Simulation summary

Ag₂GeLi (Fm-3m, cubic); DFT (LDA); volume 15 Å³/atom; vs experiment: volume 15.82 Å³/atom (diffraction)
ordered Ta₀.₅Nb₀.₅C (P4/mmm, tetragonal); r²SCAN+SOC; volume 11 Å³/atom
hafnon (hafnium orthosilicate); DFT (r2SCAN); volume 11 Å³/atom; vs experiment: volume 10.73 Å³/atom (diffraction)
hcp magnesium metal; DFT (PBE); volume 23 Å³/atom; vs experiment: volume 23.79 Å³/atom (diffraction)